Simulation summary

Measurements on CuAlS2 (I-42d) find a volume of 18.38 Å³/atom (diffraction). Calculations on chalcopyrite copper aluminum disulfide with the RPA on the volume (on PBEsol's orbitals) yield a volume by the RPA of 18.56 Å³ per atom. When K2NaAlF6 (Fm-3m) is measured, the volume is 13.36 Å³/atom (diffraction). Calculations on dipotassium sodium hexafluoroaluminate (K2NaAlF6) (Fm-3m, #225) with the RPA on the volume (on PBEsol's orbitals) yield a volume by the RPA of 13.34 Å³ per atom. Calculations on Li6ZnO4 (P42/nmc, #137) with the RPA on the volume (on PBEsol's orbitals) yield a volume by the RPA of 8.95 Å³ per atom. With the RPA on the volume (on PBEsol's orbitals), we obtain for lithium zinc antimonide (LiZnSb) (F-43m, #216) a volume by the RPA of 21.21 Å³ per atom. With the RPA on the volume (on PBEsol's orbitals), we obtain for BaSeF (C2/m, #12) a volume by the RPA of 24.32 Å³ per atom. With the RPA on the volume (on PBEsol's orbitals), we obtain for RbLi3BeO3 (Cmcm, #63) a volume by the RPA of 10.50 Å³ per atom. With the RPA on the volume (on PBEsol's orbitals), we obtain for TlHgBr3 (Cmcm) a volume by the RPA of 30.10 Å³ per atom. Calculations on ordered Rb0.5K0.5Cl (R-3m, #166) with the RPA on the volume (on PBEsol's orbitals) yield a volume by the RPA of 32.72 Å³ per atom. With the RPA on the volume (on PBEsol's orbitals), we obtain for Cs2PdBr3Cl (Amm2) a volume by the RPA of 39.49 Å³ per atom. With the RPA on the volume (on PBEsol's orbitals), we obtain for LiCuF2 (R-3m) a volume by the RPA of 10.78 Å³ per atom. With the RPA on the volume (on PBEsol's orbitals), we obtain for Fr4SnPo2Se (Cm, #8) a volume by the RPA of 53.37 Å³ per atom. Experimentally, KNaSO4 (P3m1) has a volume of 13.96 Å³/atom (diffraction). Calculations on KNaSO4 (P-3m1) with the RPA on the volume (on PBEsol's orbitals) yield a volume by the RPA of 13.78 Å³ per atom. With the RPA on the volume (on PBEsol's orbitals), we obtain for HgB2S4 (P21/c, #14) a volume by the RPA of 20.66 Å³ per atom. Calculations on Ra2BaPtPo2 (P-3m1, #164) with the RPA on the volume (on PBEsol's orbitals) yield a volume by the RPA of 42.60 Å³ per atom. Calculations on NaBa2IO6 (Fm-3m) with the RPA on the volume (on PBEsol's orbitals) yield a volume by the RPA of 14.48 Å³ per atom. When Na2O2 (P-62m) is measured, the volume is 12.40 Å³/atom (diffraction). With the RPA on the volume (on PBEsol's orbitals), we obtain for Na2O2 (Pnma) a volume by the RPA of 12.39 Å³ per atom. With the RPA on the volume (on PBEsol's orbitals), we obtain for ordered Na2Se0.75S0.25 (Pm-3m, #221) a volume by the RPA of 25.28 Å³ per atom. Experiment gives Cs2NaYBr6 (Fm-3m) a volume of 36.12 Å³/atom (diffraction). Calculations on elpasolite Cs2NaYBr6 (Fm-3m, #225) with the RPA on the volume (on PBEsol's orbitals) yield a volume by the RPA of 35.56 Å³ per atom. With the RPA on the volume (on PBEsol's orbitals), we obtain for CuBS2 (I-42d, #122) a volume by the RPA of 14.10 Å³ per atom. With the RPA on the volume (on PBEsol's orbitals), we obtain for FrIBr (I4/mmm, #139) a volume by the RPA of 50.32 Å³ per atom. Calculations on CsScTe2 (R-3m, #166) with the RPA on the volume (on PBEsol's orbitals) yield a volume by the RPA of 35.39 Å³ per atom. With the RPA on the volume (on PBEsol's orbitals), we obtain for CsAgTe (P63/mmc, #194) a volume by the RPA of 36.59 Å³ per atom. Calculations on Mg4Hg2CdF12 (P-31m, #162) with the RPA on the volume (on PBEsol's orbitals) yield a volume by the RPA of 15.08 Å³ per atom. With the RPA on the volume (on PBEsol's orbitals), we obtain for chalcopyrite lithium gallium telluride a volume by the RPA of 29.37 Å³ per atom. Calculations on ordered Cd0.5Zn0.5Te (P-4m2, #115) with the RPA on the volume (on PBEsol's orbitals) yield a volume by the RPA of 31.25 Å³ per atom. With the RPA on the volume (on PBEsol's orbitals), we obtain for Cu5ScS4 (P2/m, #10) a volume by the RPA of 16.04 Å³ per atom. With the RPA on the volume (on PBEsol's orbitals), we obtain for Na2ZrS3 (C2/m, #12) a volume by the RPA of 20.76 Å³ per atom.